1. WCoRh$_{7}$ [Fmm2]: HSE06 volume 13.6 Å³/atom
2. Pb$_{4}$SnSSe$_{4}$ [C2/m]: PET-OMAD-S (machine-learned potential) volume 27.5 Å³/atom
3. rock-salt SnTe [Fm-3m]: optB88-vdW volume 33.0 Å³/atom; vs experimental value: volume 31.55 Å³/atom (diffraction)
4. Sr$_{2}$SbBr [R$\bar{3}$m]: PBEsol volume 35.4 Å³/atom
5. HfTiSnS6 (hafnium titanium tin sulfide) [#8]: r²SCAN+D3(BJ) volume 21.6 Å³/atom
6. platinum(II,IV) oxide [Pm$\bar{3}$n]: PBEsol volume 12.4 Å³/atom
7. KBa2BiO5 [Immm]: r2SCAN volume 18.8 Å³/atom
8. Ti3Ir2PdZnIn2 [Amm2]: MS-PBEl volume 16.4 Å³/atom
9. Hf$_{3}$ZrW$_{2}$Si$_{6}$C$_{12}$ [P31m]: PBEsol volume 12.5 Å³/atom
10. MoRh$_{6}$Ge [P4/mmm]: r2SCAN volume 14.0 Å³/atom
11. Ti$_{2}$CoPd [P4/mmm]: PBEsol volume 13.8 Å³/atom
12. Ti$_{5}$O [C2/c]: r²SCAN+rVV10 volume 14.8 Å³/atom
13. Mg$_{2}$CdZn$_{2}$Se$_{5}$ [R3m]: PBEsol volume 25.0 Å³/atom
14. Al$_{2}$Se$_{5}$ [C2/m]: r²SCAN+D3(BJ) volume 24.9 Å³/atom
15. CdMn$_{2}$Br$_{6}$ [P$\bar{3}$1m]: r²SCAN+rVV10 volume 27.3 Å³/atom
16. Np$_{4}$S$_{3}$O [Pm$\bar{3}$m]: SevenNet-l3i5 (machine-learned potential) volume 19.9 Å³/atom
17. InAl$_{2}$Ga$_{3}$Se$_{5}$S [Cm]: PET-OMAD-S+D3(BJ) (machine-learned potential) volume 23.3 Å³/atom
18. Na$_{3}$Cu$_{3}$P$_{2}$Se$_{7}$S [P1]: PET-OMat-S+D3(BJ) (machine-learned potential) volume 22.1 Å³/atom
19. Y$_{3}$Rh$_{2}$Au$_{3}$ [P$\bar{6}$2m]: PET-OMAD-S (machine-learned potential) volume 20.1 Å³/atom
20. Ba$_{2}$Bi$_{2}$LiAgS$_{2}$Se$_{4}$ [Amm2]: PBEsol volume 25.5 Å³/atom
21. InGaAlP3 [Cmc21]: SevenNet-l3i5 (machine-learned potential) volume 22.6 Å³/atom
22. Mg$_{2}$NF [Fd$\bar{3}$m]: SCAN+rVV10 volume 10.8 Å³/atom; vs experimental value: Mg2NF (I41/amd): volume 11.00 Å³/atom (diffraction)
23. ordered Rb1.5K0.5ZnSn [Pm]: r2SCAN volume 38.5 Å³/atom
24. YbBi2O4I [P4/mmm]: r2SCAN volume 18.5 Å³/atom; vs experimental value: volume 17.92 Å³/atom (diffraction)